Computed values

At the HSE06 level, a (010) film of LaNi2Zn5 (about 7 Å thick (on the ordered crystal's own axes)) shows a computed bandgap of 0.00 eV. At the HSE06 level, the (10-10) surface of ZrNiGe (P63mc) (10.6 Å film) shows a computed bandgap of 0.00 eV. According to HSE06, Be<sub>2</sub>SiGePSbAs<sub>2</sub> (P1) has a computed bandgap of 0.67 eV. According to HSE06, Sr<sub>2</sub>Ti<sub>2</sub>As<sub>2</sub>OF<sub>2</sub> (I4/mmm) has a computed bandgap of 0.00 eV. At the N12 level, the (100) surface of YFeIrSi2 (I-4m2) (4.0 Å film) shows a computed bandgap of 0.00 eV. According to HISS, a (10-10) slab of Y-Fe-Co compound Y<sub>2</sub>FeCo<sub>3</sub> (P6<sub>3</sub>/mmc) (film thickness 4.4 Å) has a computed bandgap of 0.00 eV. According to HSE06, the Au-Ag-Zn compound Au<sub>2</sub>Ag<sub>3</sub>Zn<sub>6</sub> (C2/m) has a computed bandgap of 0.00 eV. At the HSE06 level, the Ni-Cu compound NiCu<sub>5</sub> (P-3m1) shows a computed bandgap of 0.00 eV. According to HSE06, Ti3Ir2Ge3 (P-62m) has a computed bandgap of 0.00 eV. At the PBEsol level, rubidium potassium rhodium chloride (Rb<sub>2</sub>KRhCl<sub>6</sub>) (P-3m1) shows a computed bandgap of 1.80 eV. According to HSEsol, the Sc-Ti-Ir compound ScTi<sub>4</sub>Ir<sub>5</sub> (P4/mmm) has a computed bandgap of 0.00 eV. According to HSE06, LaBiO<sub>2</sub>Te (Fmm2) has a computed bandgap of 1.42 eV. Experiment gives bulk NiAl3 (Pnma) a band gap of 0 eV (metallic, no gap). According to r2SCAN, a (001) slab of NiAl<sub>3</sub> (nickel trialuminide) (Pnma) (film thickness 7.2 Å) has a computed bandgap of 0.00 eV. At the HSEsol level, a (100) slab of Pd-Au-Ag compound Pd<sub>5</sub>Au<sub>4</sub>Ag<sub>2</sub> (P-1) (film thickness 4.8 Å) shows a computed bandgap of 0.00 eV. At the GW (G0W0 from PBEsol) level, ScAl2B3N6 (P31m) shows a computed bandgap of 4.90 eV. According to HSE06, the (010) La<sub>6</sub>C<sub>2</sub>N surface (C2/m) (film thickness 3.6 Å) has a computed bandgap of 0.00 eV. At the r2SCAN level, the (101) surface of La5Ga4Al (P4/mmm) (10.9 Å film) shows a computed bandgap of 0.00 eV. According to HSE06, a thin (001)-oriented layer of Mo-Ir-Al compound MoIrAl (~11 Å thick ({10-10} of the parent hexagonal lattice), outermost Al replaced by Cu) has a computed bandgap of 0.00 eV. Experiment gives bulk PbSbO2I (alloy, I4/mmm) a band gap of 2.48 eV (UV/Vis diffuse reflectance). At the revTPSS level, the (100) PbSbO<sub>2</sub>I surface (Cmcm) (film thickness 11.5 Å) shows a computed bandgap of 1.62 eV. At the HISS level, Pd3Cu2Sb (P2/m) shows a computed bandgap of 0.00 eV. At the r2SCAN level, a (110) slab of Y-Nb-Ru compound Y<sub>3</sub>NbRu<sub>4</sub> (P4/mmm) (film thickness 11.6 Å) shows a computed bandgap of 0.00 eV. At the LDA level, a (101) slab of Au-Sn compound Au<sub>2</sub>Sn (I4/mmm) (film thickness 10.2 Å) shows a computed bandgap of 0.00 eV. At the HISS level, the (10-10) surface of Zr2Ni4ZnAl (P-3m1) (7.0 Å film) shows a computed bandgap of 0.00 eV. In the lab, bulk InS (Pnnm) shows a band gap of 1.9 eV (single crystal, 300 K, optical measurements). At the HSE06+D3 level, a nanosheet of InS (indium monosulfide) (R-3m) (1 layer thick) shows a computed bandgap of 2.63 eV.